Computed values

Sr3Bi2O [Cmcm] was studied in r2SCAN, where its volume equals 31.1 Å³/atom.
Sr7ZnAl16Si16O64 [P1] was studied in r2SCAN, where its volume equals 13.6 Å³/atom.
HgTeSe2 [C2/m] was studied in r2SCAN+rVV10, where its volume equals 27.4 Å³/atom.
Within r2SCAN, AgZn2AlS4 [I-42m] is found to have a volume of 20.4 Å³/atom.
Within r2SCAN, Ga2Al4O9 [P-3c1] is found to have a volume of 8.9 Å³/atom.
Within r2SCAN, Ta2SiC [P63/mmc] (spin-unpolarized) is found to have a volume of 13.7 Å³/atom.
Ba4Mo3O10 [P21] (spin-unpolarized) was studied in r2SCAN, where its volume equals 15.3 Å³/atom.
MgZn7Sn8As16 [I-4] was studied in HSEsol, where its volume equals 25.0 Å³/atom.
Experiment gives SmScSi (I4/mmm) a volume of 23.48 Å³/atom (diffraction). Within r2SCAN, SmScSi [I4/mmm] is found to have a volume of 23.8 Å³/atom.
La15Cu16InO48 [R3] was studied in r2SCAN+U, where its volume equals 11.5 Å³/atom.
Within r2SCAN, Fe2Rh5Si [Pbam] is found to have a volume of 13.3 Å³/atom.
Within r2SCAN+U, Ba16LaMn7O32 [C2/m] is found to have a volume of 15.3 Å³/atom.
Within r2SCAN+rVV10, PdAg7 [Fm-3m] is found to have a volume of 16.6 Å³/atom.
Within r2SCAN+rVV10, NaLa2Se3 [P-3m1] is found to have a volume of 27.9 Å³/atom.
NaMo3Te3 [P63/m] was studied in r2SCAN, where its volume equals 25.2 Å³/atom.
Within HSE06, BaSr2In6O12 [P-6] is found to have a volume of 13.6 Å³/atom.